DFT results

AM05 run on MgCu5 [No. 216], Zn_Mg defect, 1 out of 4 finished: density of states within about 0.4 eV of the Fermi level = 0.339 states/eV per atom
LDA run on InB4Sb5 [Cm], neutral B vacancy (site 1 of 2), 30-atom cell finished: density of states within about 0.4 eV of the Fermi level = 0.163 states/eV per atom
r²SCAN run on Nb2Se [C2/m] finished: volume = 18.8 Å³/atom [lab value: volume 18.51 Å³/atom (diffraction)]
r2SCAN+rVV10+SOC run on WTi2SiC4 [No. 156] (remark: doubtful: it includes the strain energy of another functional's geometry) finished: formation energy = -0.06 eV/atom
HSE06 run on BaCoSO [P21/m], Sr substituting for Ba, 1 in 8 finished: substitution energy = 0.19 eV
HSE06 run on Pb2HgO2Cl2 [No. 12], (010) surface plane, t_film = 9.7 Å finished: ionization potential = 6.41 eV
LDA run on Os5Ru4As6 [No. 146] (remark: doubtful: it includes the strain energy of another functional's geometry) finished: formation energy = 0.38 eV/atom
BEEF-vdW run on Nb2MoCrN4 [No. 6] finished: density of states within about 0.4 eV of the Fermi level = 0.344 states/eV per atom, largest spin moment on one atom = 2.230 μB
HSE06 run on ordered Ga0.5Al0.5N [No. 129], neutral Al_Ga defect, 32 atoms/cell finished: calculated widest gap near the Fermi level = 3.506 eV, calculated gap between filled and empty levels = 3.506 eV
HSE06 run on Ti4V2PdAu [No. 6] finished: calculated band gap = 0.00 eV
optB88-vdW run on ordered Hg0.6Zn0.4Te [No. 5], (100) surface plane, t_film = 5.0 Å finished: surface energy = 0.37 J/m2
PBEsol run on Ti2TaCo3 [P4/mmm] finished: lattice constant a = 2.877 Å, lattice constant c = 9.355 Å